Q: What does r2SCAN meta-GGA give for the (110) surface of HfCrFeAl in F-43m (6.5 Å film) (remark: doubtful: the cell isn't fully relaxed)?
A: The largest spin moment on one atom is 3.605 μB.

Q: What does GGA-PBEsol give for triclinic WZn2CuO6 in P1?
A: The largest spin moment on one atom is 0.578 μB.

Q: What does rev-vdW-DF2 give for a sheet of CdCl2-type cobalt chloride (3L)?
A: The largest spin moment on one atom is 2.482 μB.

Q: What does r²SCAN-L give for tetragonal gadolinium fluorosulfide in P4/nmm?
A: The largest spin moment on one atom is 6.749 μB.

Q: What does HSE06 hybrid DFT give for a neutral hydrogen vacancy defect in monoclinic KPO2H2 in C2/c (periodic cell with 24 atoms) (remark: doubtful: the result may have an error that comes from the set-up or the analysis)?
A: The largest spin moment on one atom is 0.128 μB.

Q: What does HSE06+D3(BJ) give for orthorhombic CuGeO3 in Pmma?
A: The largest spin moment on one atom is 0.752 μB.

Q: What does GGA-PBEsol give for the monoclinic Eu2CN2Cl2 (100) surface in C2/m (4.7 Å slab)?
A: The largest spin moment on one atom is 6.702 μB.

Task: estimate the WC result for LiFeHfTiO6 in R3.
Answer: largest spin moment on one atom 3.913 μB

Task: estimate the r2SCAN meta-GGA result for M-type GdTaO4 in C2/c.
Answer: largest spin moment on one atom 6.751 μB

Task: estimate the MS-B86bl result for cubic NbSi26C27 in F-43m (remark: doubtful).
Answer: largest spin moment on one atom 0.068 μB

Task: estimate the HSE12s result for tetragonal RuCs2Cl2Br4 in I4/mmm.
Answer: largest spin moment on one atom 1.780 μB

Task: estimate the HSE06 hybrid DFT result for a sheet of TlCrO2Cl2 in Pmm2 (2 layers).
Answer: largest spin moment on one atom 2.927 μB

Task: estimate the r²SCAN+D3(BJ) result for trigonal chromium triiodide in P-31m.
Answer: largest spin moment on one atom 3.164 μB
When CrI3 (R-3) is measured, the ordered moment is 3 μB (for Cr, 4 K, neutron powder diffraction).

Q: What does r2SCAN meta-GGA give for the (10-10) surface of CdCo2F6 in P-31m (13.4 Å film) (remark: doubtful: the cell isn't fully relaxed)?
A: The largest spin moment on one atom is 2.695 μB.

Task: estimate the GGA-PBEsol result for tetragonal CrBO4 in I-4.
Answer: largest spin moment on one atom 0.936 μB

Q: What does r2SCAN meta-GGA give for the monoclinic Ti2CrTe4 (110) surface in C2/m (3.6 Å slab)?
A: The largest spin moment on one atom is 3.888 μB.

Task: estimate the optB88-vdW result for orthorhombic CrScMgS4 in Imma.
Answer: largest spin moment on one atom 3.020 μB

Task: estimate the r2SCAN meta-GGA result for the inverse Heusler GaNiFe2 (110) surface (4.0 Å slab).
Answer: largest spin moment on one atom 3.039 μB

Task: estimate the DSH result for P substituting for O in Sr2OBr2 in Ibam (1 in 6) (remark: doubtful: differences from other cells or methods may come from unequal k-meshes, smearings or other settings).
Answer: largest spin moment on one atom 0.640 μB

Task: estimate the rVV10 result for a sheet of rhombohedral neptunyl fluoride in R-3m (2L).
Answer: largest spin moment on one atom 0.784 μB

Q: What does HSE06 hybrid DFT give for orthorhombic AuUCsTe3 in Cmcm?
A: The largest spin moment on one atom is 2.113 μB.

Task: estimate the r2SCAN meta-GGA result for La3RhO7 in Cmcm.
Answer: largest spin moment on one atom 0.973 μB

Q: What does r2SCAN meta-GGA give for hexagonal NbMo2VSe8 in P-6m2?
A: The largest spin moment on one atom is 1.127 μB.

Task: estimate the TASK result for a neutral chlorine vacancy defect in monoclinic Sb3O4Cl in P2/c (periodic cell with 32 atoms) (remark: doubtful: the result may have an error that comes from the set-up or the analysis).
Answer: largest spin moment on one atom 0.143 μB

Q: What does r²SCANh give for trigonal VTiZr2S8 in P-3m1?
A: The largest spin moment on one atom is 1.392 μB.

Task: estimate the MGGAC result for rhombohedral CrScSr3O6 in R-3c (remark: not the ground state).
Answer: largest spin moment on one atom 2.781 μB

Q: What does r2SCAN meta-GGA give for a (100) film of TiEuO3Cl (~9 Å thick)?
A: The largest spin moment on one atom is 6.045 μB.

Task: estimate the LDA+U+SOC result for monoclinic H2FePO5 in C2/c (remark: not the ground state).
Answer: largest spin moment on one atom 4.304 μB and largest orbital moment on one atom, in size 0.018 μB

Task: estimate the vdW-DF-cx result for zirconium incorporated on the bismuth sublattice (site 2 of 2) in monoclinic Bi2SrO4 in C2/m (1 out of 8) (remark: doubtful: differences from other cells or methods may come from unequal k-meshes, smearings or other settings).
Answer: largest spin moment on one atom 0.310 μB

Task: estimate the r2SCAN meta-GGA result for Mn2HfSnO6 in R3.
Answer: largest spin moment on one atom 4.295 μB

Q: What does r2SCAN meta-GGA give for the tetragonal CrNa3O4 (100) surface in I-42m (5.0 Å slab)?
A: The largest spin moment on one atom is 0.799 μB.

Task: estimate the r2SCAN meta-GGA result for orthorhombic FeAgF4 in Cmcm (remark: not the ground state).
Answer: largest spin moment on one atom 4.146 μB